LDA gives Al2C [P-3m1] a volume of 11.9 Å³/atom.

HSE06 predicts that Ba2LaZrO6 [C2/m] (ε_[010] = -1.6%, uniaxial) has a volume of 16.6 Å³/atom.

SCAN predicts that TiSi2-type TiGe2 (ε_[001] = -1%, uniaxial) has a volume of 15.6 Å³/atom. Experimentally, unstrained TiGe2 (Fddd) has a volume of 15.97 Å³/atom (diffraction).

PET-OMat-S (machine-learned potential) predicts that In2TeSeH2 [P-6m2] has a volume of 19.0 Å³/atom.